Calculated properties

At the LDA level, CeNi2In (Fm-3m) shows an average DOS within approximately ±0.2 eV of the Fermi level of 1.326 states/eV per atom and a Fermi-surface average of vF of 2.785 10⁵ m/s. At the r²SCAN level, NiAu2CuSn2 (Immm) shows an atomic volume of 17.6 Å³ per atom. At the HISS level, YCa2S3 (P-3m1) shows an average DOS within approximately ±0.2 eV of the Fermi level of 0.199 states/eV per atom, a shear modulus (VRH average) of 51.23 GPa, a VRH Young's modulus of 125.0 GPa, a single-crystal elastic constant C11 of 139.8 GPa, a single-crystal elastic constant C12 of 36.29 GPa and a single-crystal elastic constant C13 of 46.76 GPa. According to r²SCAN, GaSc2F9 (P-3m1) (-3.6% [0001] uniaxial strain) (remark: doubtful) has an electron effective mass of 4.08 m0. According to r²SCAN, TiAlCuSe4 (I-4) has a strong-absorption onset (α = 10 μm⁻¹) of 1.559 eV, a spectral reflectance at 589 nm of 35.06 %, an index of refraction n for 589 nm light of 3.176, an extinction coefficient at 589 nm of 1.458, an index of refraction n for 193 nm light of 1.766 and an extinction coefficient at 193 nm of 1.395. According to vdW-DF2, GaAlAu4 (Pmc21) has an average DOS within approximately ±0.4 eV of the Fermi level of 0.233 states/eV per atom. At the SevenNet-l3i5 (machine-learned potential) level, ZrHf2GeO8 (Cmmm) shows an atomic volume of 12.1 Å³ per atom. According to PET-OMat-S+D3(BJ) (machine-learned potential), indium oxide (C2/m) (under 10 GPa) has an atomic volume of 11.8 Å³ per atom. In the lab, In2O3 (R-3c) at ambient pressure shows a volume of 12.61 Å³/atom (diffraction). According to GGA-PBEsol, Mn2Ni3Co (P3m1) has an atomic volume of 10.3 Å³ per atom. According to GGA-PBEsol, In2Sc6BN (P4/mmm) has a min. optical phonon freq. at Γ (imag. as negative) of 98.92 cm^-1. At the LDA level, Pb2ZnPt2 (P-3m1) (keeping the Pt2ZnGa2 lattice) shows an average DOS within approximately ±0.2 eV of the Fermi level of 0.446 states/eV per atom. At the LDA level, In2ScY5O2 (Amm2) shows a calculated Eg of 0.00 eV. According to EAM (force field), CuPtZr4 (I422) (ε_biax = +2% in the (100) plane) has an E_strain of 2.122 meV atom⁻¹ and an average in-plane normal stress (+ tensile, − compressive) of 0.760 GPa. At the MACE-MPA-0 (machine-learned potential) level, Co4Mn3 (I4/mmm) shows a min. optical phonon freq. at Γ (imag. as negative) of 119.0 cm^-1. At the r²SCAN level, tin nitride (Pnma) shows an electron effective mass of 0.11 m0. According to M06-SX, InAg2AsS4 (Fmm2) (remark: doubtful: it includes the strain energy of another functional's geometry) has an energy per atom referenced to the I-4 atomic arrangement of -37.51 meV atom⁻¹.